Simulation summary

triclinic AgLu$_{5}$Se$_{8}$ [P$\bar{1}$]; r2SCAN+rVV10; computed band gap E$_{g}$ 1.13 eV
monoclinic O$_{2}$PbRbTl [P2$_{1}$/c]; r2SCAN+rVV10; mass density 8.08 g/cc; energy above the lowest-energy combination of other phases 26 meV/atom; cohesive energy 3.57 eV atom⁻¹
trigonal BaO$_{6}$Sb$_{2}$ [P$\bar{3}$1m]; r2SCAN; shear modulus G 44 GPa; elastic modulus (E) 114 GPa
orthorhombic CdO$_{3}$Se [Pnma]; r2SCAN+rVV10; atomic volume 13.4 Å³/atom [experiment: volume = 13.43 Å³/atom (298 K, diffraction)]
tetragonal Br$_{5}$Fr$_{3}$Sn [P4/mmm]; r2SCAN+rVV10; atomic volume 46.2 Å³/atom
cubic AgS$_{2}$ [Pa$\bar{3}$]; PBE; net spin moment 0.00 μB/atom
orthorhombic AuNaSe [Cmcm], non-spin-polarized; r2SCAN+rVV10; formation energy from the elements -0.67 eV atom⁻¹
hexagonal AsFe$_{2}$ [P$\bar{6}$2m]; PBE; atomic volume 12.6 Å³/atom [experiment: AsFe2 (P4/nmm): volume = 13.10 Å³/atom (diffraction)]